According to DFT (PBE), In substituting for Sn in Ni2AuSn [P4/mmm] (1 in 8) has a near-Fermi-level density of states (DOS, window half-width ≈ 0.4 eV) of 0.583 states/eV per atom. At the PET-MAD-S 1.6 (machine-learned potential) level, a two-dimensional crystal of ordered Hf<sub>0.75</sub>Zr<sub>0.25</sub>SnSe<sub>4</sub> shows a formation energy per atom of -0.93 eV/atom. According to DFT (PBE), orthorhombic ordered TiPtGe<sub>0.75</sub>Si<sub>0.25</sub> [Amm2, no. 38] has a computed maximum bandgap in the neighbourhood of the Fermi energy of 0.886 eV and a computed gap between the highest occupied and lowest unoccupied levels of 0.886 eV. According to HSE06@PBE, the point defect Zn<sub>Mg</sub> in spinel Rh<sub>2</sub>MgO<sub>4</sub> (site fraction 1/4) has a computed maximum bandgap in the neighbourhood of the Fermi energy of 2.620 eV and a computed gap between the highest occupied and lowest unoccupied levels of 2.620 eV. At the PET-MAD-S 1.6+D3(BJ) (machine-learned potential) level, Sb3AsP4 [P1] (remark: doubtful: it relaxed to a cell whose proportions differ from the given one's by over 8%) shows a cell volume per atom of 24.0 Å³ per atom. At the DFT (PBEsol) level, hexagonal Zn<sub>3</sub>Cu [P6<sub>3</sub>/mmc, no. 194] shows a near-Fermi-level density of states (DOS, window half-width ≈ 0.2 eV) of 0.216 states/eV per atom. At the SevenNet-0 (machine-learned potential) level, AgTlTe [Pnma] shows a formation energy per atom of -0.25 eV/atom. In experiments on it, the formation enthalpy is -62.8 kJ/mol (298 K, EMF). According to HSEsol, orthorhombic ordered Sc<sub>0.5</sub>Al<sub>0.5</sub>N [Pmm2, no. 25] has a computed energy band gap of 1.89 eV. At the DFT (PBE) level, tetragonal MgO [P4<sub>2</sub>/mnm, no. 136] shows a density of 2.634 g/cc, a mean nearest-neighbor separation of 1.969 Å, a lattice parameter a of 5.558 Å, a unit-cell edge length c of 3.290 Å and a mean Mg–neighbor distance (4 nearest neighbors) of 1.992 Å. Measurements on MgO (periclase, Fm-3m) find a density of 3.58 g/cm³ (298 K). According to DFT (PBEsol), the neutral point defect V<sub>N</sub> (next to 3 Hf and 3 Zr) in trigonal Zr<sub>2</sub>HfN<sub>3</sub> [P-3m1, no. 164] (calculated in a cell of 24 atoms) has a near-Fermi-level density of states (DOS, window half-width ≈ 0.4 eV) of 0.344 states/eV per atom. At the DFT (PBEsol) level, CrSn2 [P6422] shows a formation energy per atom of 0.33 eV/atom. According to DFT (PBEsol), Nb6SnPb [Pm-3] (remark: doubtful) has a near-Fermi-level density of states (DOS, window half-width ≈ 0.4 eV) of 1.024 states/eV per atom. According to DFT (PBEsol), In3GaTe4 [P-1] (remark: without LO-TO splitting) has a highest Γ-point phonon frequency of 129 cm⁻¹. According to DFT (PBE), the neutral point defect O<sub>i</sub> in L12 PdNi<sub>3</sub> (calculated in a cell of 32 atoms) has a near-Fermi-level density of states (DOS, window half-width ≈ 0.4 eV) of 1.515 states/eV per atom, a spin polarization ratio near the Fermi energy of -63.91 % and a maximum local spin moment of 0.724 μ_B. At the PBE+D3(BJ) level, a sheet of 2H-VS2 [P63/mmc] (4 layers) shows a cleaving energy of 0.58 J/m^2. According to RPBE, trigonal ordered Hg<sub>0.5</sub>Zn<sub>0.5</sub>S [P3m1, no. 156] (remark: doubtful: it includes the strain energy of another functional's geometry) has a formation energy per atom of -0.33 eV/atom. According to DFT (PBEsol), the (11-20) surface of PtSeTe [P3m1] (7.9 Å film) has a specific surface energy of 1.00 J/m^2. According to DFT (PBEsol), HfZrO4 [I-4m2] has a cell volume per atom of 14.1 Å³ per atom. At the DFT (r2SCAN) level, the (0001) surface of Au2Ag [P-3m1] (21.1 Å film) shows a near-Fermi-level density of states (DOS, window half-width ≈ 0.2 eV) of 0.272 states/eV per atom. At the DFT (LDA) level, a (100) slab of Pd<sub>3</sub>Co<sub>4</sub> (around 10 Å thick, {211} surface in the parent cubic setting, substitutional Ir on the outermost Pd sites) shows a near-Fermi-level density of states (DOS, window half-width ≈ 0.2 eV) of 1.197 states/eV per atom, a spin polarization ratio near the Fermi energy of -47.18 % and a maximum local spin moment of 1.801 μ_B. According to DFT (PBEsol), rhombohedral NbZrC<sub>2</sub> [R-3m, no. 166] has a near-Fermi-level density of states (DOS, window half-width ≈ 0.2 eV) of 0.315 states/eV per atom and a mean carrier speed at the Fermi energy of 6.332 10⁵ m/s. According to DFT (LDA), a (10-10)-oriented trigonal MoTaN<sub>2</sub> surface [P-3m1, no. 164] (d<sub>slab</sub> = 7.4 Å) has a mean nearest-neighbor separation of 2.110 Å, a distance between the top and bottom atomic planes of the slab of 6.179 Å and a separation of the closest pair of atoms of 2.076 Å. According to PBE+D4, the (100) surface of Ga4AlP5 [Imm2] (7.8 Å film) has a computed energy band gap of 1.39 eV. At the optB88-vdW level, orthorhombic ordered Cd<sub>0.6</sub>Zn<sub>0.4</sub>Te [Imm2, no. 44] shows a formation energy per atom of -0.34 eV/atom.